compound, symmetry, experimental value, theory, volume per atom [A^3/atom]
Nd2Ni2In, P4/mbm, -, GGA-PBE, 21.7
spinel CdIn2O4, Fd-3m, volume = 13.75 Å³/atom (diffraction), PET-MAD-S 1.6 (machine-learned potential), 13.9